| formula | space group | case | theory | computed band gap [eV] | measured |
|---|---|---|---|---|---|
| monoclinic Al1 Ga4 In1 N6 | Cm | biaxial ε_∥ = +2%, (010) plane | HSE06@PBE | 2.43 | - |
| Ga1 Se1 | - | atomically thin sheet | PBE0@PBE | 3.48 | - |
| greenockite (CdS) | - | - | HSE06+D3(BJ) | 2.28 | band gap 2.42 eV (wurtzite, at Γ) |
| ZrSi3O8 | C2/m | - | HSEsol | 4.73 | - |
| Si6Ge3CSn2 | P1 | +3% biaxial strain in the (010) plane | DFT (PBEsol) | 0.00 | - |
| orthorhombic Co1 Pd1 | Cmmm | [001] axis strained uniaxially by +1% | DFT (PBEsol) | 0.00 | unstrained Pd0.5Co0.5 (alloy): band gap 0 eV (metallic, no gap) |
| MgZnO2 | P4/mmm | +1.5% biaxial strain in the (001) plane | HSE06@PBE | 3.30 | Mg0.5Zn0.5O (alloy): band gap 4.5 eV (film) |
| orthorhombic ordered Ga₀.₅Al₀.₅Sb₀.₂₅P₀.₂₅As₀.₅ | Aem2 | -4.5% (010) biaxial strain, out-of-plane dimension fixed | hybrid DFT (HSE06) | 1.08 | - |
| rhombohedral ordered CdS₀.₈Se₀.₂ | R3m | at a pressure of 4 GPa | mBJ | 2.18 | - |
| orthorhombic C3 N1 Ta4 | Fmm2 | shear strain of +1.12% between the [100] and [010] directions | DFT (PBEsol) | 0.00 | - |
| cubic perovskite BaZrO₃ | - | biaxial ε_∥ = -0.75%, (001) plane | PBE0 | 5.41 | unstrained BaZrO3 (cubic perovskite, Pm-3m): band gap 5.33 eV |
| monoclinic Br3 Cl3 Cs2 Pb1 Sn1 | Pm | at a pressure of 3 GPa | HSE06@PBE | 1.55 | - |
| orthorhombic ordered In₀.₂₅Ga₀.₇₅As₀.₅Sb₀.₅ | Cmm2 | biaxial ε_∥ = +1%, (001) plane | B3LYP | 0.66 | - |
| WMoSeTe3 | P3m1 | +2.4% biaxial strain in the (0001) plane, other dimensions held | rev-vdW-DF2 | 0.26 | - |
| orthorhombic Ni1 Si2 Zr1 | Pmn2₁ | +1.6% (001) biaxial strain, out-of-plane dimension fixed | PBE+rVV10L | 0.00 | - |
| orthorhombic ordered GaP₀.₅As₀.₂₅Sb₀.₂₅ | Pmm2 | - | hybrid DFT (HSE06) | 1.26 | - |
| trigonal ordered Si₀.₅Ge₀.₅ | P3m1 | [0001] axis strained uniaxially by +1.5% | HSE06@PBE | 0.72 | Si0.5Ge0.5 (alloy, amorphous): optical gap 1.43 eV (film, hydrogenated a-Si,Ge:H, about 50 at.% Ge, magnetron sputtered, Tauc plot) |
| shcherbinaite (V₂O₅) | - | at a pressure of 1 GPa | HSE03 | 2.94 | V2O5 (orthorhombic Pmmn) at ambient pressure: optical gap 2.11 eV (powder, 300 K, UV-vis diffuse reflectance) |
| GaIn3As4 | R3m | - | DFT (PBEsol) | 0.00 | In0.75Ga0.25As (alloy, F-43m): band gap 0.57 eV (12 K, band-to-band photoluminescence peak) |
| tetragonal Pb1 Se4 W1 | I4₁/a | - | HSE06@PBE | 0.84 | - |
| Au2 S1 Te2 | - | atomically thin sheet | hybrid DFT (HSE06) | 0.00 | - |
| orthorhombic ordered In₀.₅Ga₀.₅O | Pna2₁ | - | r2SCAN+rVV10 | 1.04 | - |
| rutile GeO2 | P42/mnm | at 4.5 GPa | HSE03 | 3.01 | GeO2 (rutile, P42/mnm) at ambient pressure: band gap 4.68 eV (10 K, optical absorption) |
| TiGe | P4/nmm | on the lattice of TiCu | DFT (LDA) | 0.00 | - |